Computed values

In4Al2PSb5 [P3m1], (0001) biaxial strain, ε = -1.5% by LDA -> theoretical E_g 0.00 eV
Li3Y6Al2In [Immm] by HSE12s -> DOS within ~0.4 eV of E_F 0.597 states/eV per atom
NaICl2 [C2/c], +2% biaxial strain in the (001) plane by MS-B86bl -> theoretical minimum vertical band gap 2.154 eV
VF3 [Pm-3m] by r²SCAN+SOC -> DOS within ~0.2 eV of E_F 0.744 states/eV per atom, highest spin magnetic moment among all atomic sites 1.888 Bohr magnetons, maximum absolute site-resolved orbital moment m_orb 0.049 Bohr magnetons
Rh2Sn3Pb [Fmm2] by WC -> average volume per atom 20.4 Å^3/atom
intermetallic V2WRh [P4/mmm] by PET-OMat-S (machine-learned potential) -> bulk modulus K 219 GPa
cubic Laves phase ZrCo2, ε_[001] = -1.6%, uniaxial by GGA-PBEsol -> phonon-limited basal-plane resistivity at room temperature 41.91 μΩ·cm, c-axis electron-phonon resistivity at room temperature 42.83 μΩ·cm, electron-phonon mass enhancement parameter λ 0.515, electron MFP at room temperature 2.218 nm
Al3NP2 [Imm2], at 20 GPa by PBEsol+D3 -> theoretical E_g 0.00 eV
Zn2SnSiO6 [R3] by HSE -> ρ 6.105 g/cm³, ⟨d_NN⟩ 1.867 angstrom, unit cell dimension a 5.055 angstrom, unit-cell parameter c 13.78 angstrom, average nearest-neighbor distance at the 6-coordinate Si site 1.811 angstrom
HfNi2Si2 (hafnium nickel silicide) [I4/mmm], at 15 gigapascals by HSE -> theoretical E_g 0.00 eV
Sr2CaSe3 (strontium calcium selenide) [P-3m1] by GGA-PBEsol (remark: without LO-TO splitting) -> highest Γ-point phonon frequency 229 cm-1
HfTi4NbN6 (hafnium titanium niobium nitride) [P4/mmm] by AM05 -> DOS within ~0.4 eV of E_F 0.428 states/eV per atom
ferroelectric LiNbO3 by PET-OMat-S (machine-learned potential) -> average volume per atom 11.1 Å^3/atom [measured: volume 10.62 Å³/atom (293 K, diffraction)]
intermetallic Ca2Rh [I4/mmm] by optB88-vdW -> lowest optical phonon frequency at Γ (imaginary shown as negative) 107.2 cm-1
K3RbI4 [Cmmm] by r²SCAN -> conduction-band effective mass 0.34 m_e
Zr2MoSi6 (zirconium molybdenum silicide) [C222] by r²SCAN -> room-temperature resistivity 22.1 μΩ·cm
intermetallic Ba2CuAu [P63/mmc], under uniaxial strain of +1.5% in the [1-100] direction, other dimensions fixed by CHGNet 0.3.0 (machine-learned potential) -> energy difference ΔE with respect to the unstrained lattice 0.757 meV atom⁻¹, σ (uniaxial, tension positive) 0.402 GPa
ordered Hg0.25Zn0.75S [Cm], at 2 gigapascals by HSE -> unit cell dimension a 14.41 angstrom, lattice constant b 3.870 angstrom, unit-cell parameter c 6.733 angstrom, ρ 5.239 g/cm³, ⟨d_NN⟩ 2.353 angstrom, shortest bond length from Hg to its first coordination sphere 2.487 angstrom
MgLi2SnSe3Te [Cm] by r²SCAN (remark: without LO-TO splitting) -> highest Γ-point phonon frequency 342 cm-1
ZnCd4SSeTe3 [Cm] by r²SCAN -> E_form -0.63 eV/atom
intermetallic HfAuZn2 [Immm] by r²SCAN -> DOS within ~0.4 eV of E_F 0.447 states/eV per atom, maximum zone-centre phonon frequency ω_max of the modelled cell 202.6 cm-1
ZrNi2Sb (zirconium nickel antimonide) [P63/mmc] by HSE -> theoretical E_g 0.00 eV
intermetallic TiIn3 [I4/mmm] by r²SCAN -> average volume per atom 21.0 Å^3/atom
MgHfN2 (magnesium hafnium nitride) [I-42d] by DD-RSH-CAM -> theoretical minimum vertical band gap 4.436 eV
IrGe2 (iridium germanide) [Pnnm] by GGA-PBEsol -> lowest optical phonon frequency at Γ (imaginary shown as negative) 56.31 cm-1
Cd2MnI6 (cadmium manganese iodide) [P-31m] by optB86b-vdW -> highest spin magnetic moment among all atomic sites 4.339 Bohr magnetons
intermetallic SrYZn4 [Immm] by HSE -> theoretical E_g 0.00 eV
intermetallic TiIrRhIn [I-4m2], +1% biaxial strain in (001), no Poisson relaxation by SCAN+rVV10 -> DOS within ~0.2 eV of E_F 0.274 states/eV per atom, mean Fermi velocity ⟨v_F⟩ 6.707 10⁵ m/s, energy difference ΔE with respect to the unstrained lattice 3.687 meV atom⁻¹, average in-plane stress (tensile positive) 4.657 GPa
intermetallic TaAlW6 [P4/mmm] by GGA-PBEsol -> theoretical E_g 0.00 eV
intermetallic RuRh2Al3 [P4/mmm] by PET-OMat-S (machine-learned potential) (remark: without LO-TO splitting) -> highest Γ-point phonon frequency 372 cm-1
RuNO2F6 [Cmmm], at 3 gigapascals by SevenNet-0+D3(BJ) (machine-learned potential) -> lowest optical phonon frequency at Γ (imaginary shown as negative) -44.06 cm-1
Cr3MnGa2 [P4mm] by GGA-PBEsol -> DOS within ~0.2 eV of E_F 0.750 states/eV per atom, isotropic shear modulus μ (Hill approximation) 113.2 GPa, E_VRH 289.2 GPa, elastic modulus C11 361.4 GPa, elastic modulus C12 143.9 GPa, elastic modulus C13 161.6 GPa